With r²SCAN, we obtain for PrEr3S6 (P21/m) a specific isochoric heat capacity c$_{v}$ at T = 298 K of 0.276 J/(g K). With r²SCAN, we obtain for silver sesquioxide (Fdd2, orthorhombic) (remark: signs depend on the cell's orientation) a piezoelectric stress coefficient e$_{15}$ of 0.22 C/m², a piezoelectric stress coefficient e$_{24}$ of -0.03 C/m², a piezoelectric stress coefficient e$_{31}$ of 0.36 C/m², a piezoelectric stress coefficient e$_{32}$ of 0.21 C/m² and a piezoelectric stress coefficient e$_{33}$ of 0.07 C/m². With r²SCAN, we obtain for MnSrN$_{2}$ (P2$_{1}$/c, monoclinic) a per-axis rms displacement of Sr atoms from equilibrium at 298 K of 0.101 Å, a per-axis rms displacement of Mn atoms from equilibrium at 298 K of 0.086 Å and a per-axis rms displacement of N atoms from equilibrium at 298 K of 0.113 Å. Calculations on PdYbH$_{3}$ (Pm-3m, cubic) with r²SCAN yield a maximum phonon energy of 170 meV. Calculations on Cs$_{2}$Te$_{3}$ (Cmc2$_{1}$, orthorhombic) with r2SCAN+rVV10 (remark: without LO-TO splitting) yield a top zone-centre optical mode of 165 cm⁻¹. With r²SCAN, we obtain for IrAsS (Pca2$_{1}$, orthorhombic) a per-axis rms displacement of Ir atoms from equilibrium at 0 K of 0.025 Å, a per-axis rms displacement of As atoms from equilibrium at 0 K of 0.032 Å and a per-axis rms displacement of S atoms from equilibrium at 0 K of 0.041 Å. Calculations on Pt2SeS (P-4m2) with r2SCAN + SOC (remark: The undoped crystal's own electrons and holes change the coefficient by 10 μV/K or more up to 10¹⁹ per cm³ at 600 K and up to 10²⁰ at 900 K, and the second set's often at heavier doping and lower temperature too. Those values hang on the gap, and on giving electrons and holes the same relaxation time. r2SCAN usually makes a gap too narrow. HSE06 gives these bands a gap of 1.38 eV) yield a σ$_{a}$/τ (undoped, 300 K) of 0.00033 ×10¹⁸ per Ω m s, a σ$_{a}$/τ (undoped, 600 K) of 0.081 ×10¹⁸ per Ω m s, a σ$_{a}$/τ (undoped, 900 K) of 0.72 ×10¹⁸ per Ω m s, an undoped electrical conductivity over relaxation time along the c axis at 300 K of 0.00020 ×10¹⁸ per Ω m s, an undoped electrical conductivity over relaxation time along the c axis at 600 K of 0.070 ×10¹⁸ per Ω m s and an undoped electrical conductivity over relaxation time along the c axis at 900 K of 0.71 ×10¹⁸ per Ω m s. Calculations on Cu$_{2}$CaO$_{3}$ (Pmmn, orthorhombic) with r²SCAN yield a per-axis rms displacement of Ca atoms from equilibrium at 0 K of 0.049 Å, a per-axis rms displacement of Cu atoms from equilibrium at 0 K of 0.042 Å and a per-axis rms displacement of O atoms from equilibrium at 0 K of 0.059 Å. With r²SCAN, we obtain for IrBa$_{2}$O$_{5}$ (Pnma, orthorhombic) (for T = 600 K) a phonon frequency at which cumulative κ$_{lat}$ reaches 50% of the total of 45 cm⁻¹ and a phonon frequency at which cumulative κ$_{lat}$ reaches 90% of the total of 214 cm⁻¹. Calculations on CoS$_{2}$O$_{8}$ (C2/m, monoclinic) with r2SCAN+U+rVV10 yield an average vibrational frequency of the cobalt atoms of 332 cm⁻¹, an average vibrational frequency of the sulfur atoms of 623 cm⁻¹ and an average vibrational frequency of the oxygen atoms of 513 cm⁻¹. With r²SCAN, we obtain for AlB2-type scandium diboride a (1/ρ)(dρ/dT) at 300 K of 0.56 % per K, a ρ(77 K) of 0.22 μΩ·cm, an electrical resistivity ρ at 300 K of a 8 nm wire oriented along the most favourable of the three axes of 20 μΩ·cm, a current-weighted electron mean free path at 300 K of 13 nm, a Drude scattering time τ at 300 K of 18 fs and an electronic thermal conductivity LσT at 300 K (Wiedemann–Franz) of 84 W/mK. Calculations on Ga$_{4}$Ti$_{2}$Zr (I4/mmm, tetragonal) with r²SCAN yield a ħω_p,a of 3.3 eV and a ħω_p,c of 5.0 eV. Calculations on NdCsS$_{2}$ (R-3m, rhombohedral) (for T = 300 K) with r2SCAN+rVV10 yield a single-grain lattice thermal conductivity κ$_{l}$ (a axis, 100 nm grain) of 2.9 W/mK, an intragrain lattice thermal conductivity along b for a grain size of 100 nm of 2.9 W/mK and a phonon thermal conductivity in the c direction inside one 100 nm grain of 1.6 W/mK. With r²SCAN, we obtain for Zn$_{7}$Ba$_{6}$F$_{26}$ (C2/m, monoclinic) (remark: has imaginary modes) an electronic dielectric constant of 2.46, an index of refraction (n) of 1.57, a birefringence Δn of 0.010, a R (below E$_{g}$) of 0.049, an α$_{e}$ of 42.9 Å³ per formula unit and a highest LO frequency of the IR-active modes of 489 cm⁻¹. As measured, MnS (Fm-3m) has a highest zone-centre phonon of 185 cm⁻¹ (rock salt, infrared reflectance). Calculations on α-manganese monosulfide with r²SCAN (remark: without LO-TO splitting) yield a top zone-centre optical mode of 177 cm⁻¹. With r2SCAN+rVV10, we obtain for AgP$_{15}$ (P-1, triclinic) (for T = 300 K) a phonon frequency below which 50% of the heat is carried for a grain size of 100 nm of 164 cm⁻¹ and a phonon frequency below which 90% of the heat is carried for a grain size of 100 nm of 232 cm⁻¹.